Simulation summary

DFT (r2SCAN) gives Ag3Au4 (I4/mmm) a volume of 17.6 Å³ per atom.

DFT (r2SCAN) predicts that YCo$_2$Ni (R$\bar{3}$m) has a volume of 14.4 Å³ per atom.

DFT (r2SCAN) predicts that SrYCuS$_3$ (Cmcm) has a volume of 21.8 Å³ per atom.

r²SCAN+rVV10 predicts that WMoTeSe2S (P3m1) has a volume of 21.1 Å³ per atom.

DFT (r2SCAN) predicts that TaW$_6$Mo$_5$ (Immm) has a volume of 15.9 Å³ per atom.

r²SCAN+rVV10 predicts that Ti$_3$NbS$_8$ (R$\bar{3}$m) has a volume of 19.8 Å³ per atom.

r²SCAN+rVV10 gives C3H3F3LiNO3S (P21/c) a volume of 11.7 Å³ per atom. In the lab, C3H3F3LiNO3S (P21/c) shows a volume of 12.71 Å³/atom (173 K, diffraction).

DFT (r2SCAN) gives Cs3Au3Ga (C2/m) a volume of 36.7 Å³ per atom.

DFT (r2SCAN) gives Ti$_6$FeTe$_2$ (P$\bar{6}$2m) a volume of 17.4 Å³ per atom.

DFT (r2SCAN) gives TlBi2InO6 (R3) a volume of 15.0 Å³ per atom.

DFT (r2SCAN) predicts that ScNbAs (Pnma) has a volume of 18.3 Å³ per atom.

DFT (r2SCAN) gives Y2FeAu (P4/mmm) a volume of 22.1 Å³ per atom.

r²SCAN+rVV10 predicts that Tl$_4$CeY$_3$Se$_8$ (R$\bar{3}$m) has a volume of 29.2 Å³ per atom.

DFT (r2SCAN) gives La$_2$Pt$_4$CuSi$_3$ (P$\bar{4}$m2) a volume of 18.3 Å³ per atom.

r²SCAN+rVV10 predicts that Rb$_2$NaNpSe$_4$ (P2/m) has a volume of 30.6 Å³ per atom.

DFT (r2SCAN) predicts that Ca$_2$Pd$_3$AuAs$_4$ (P$\bar{4}$m2) has a volume of 19.6 Å³ per atom.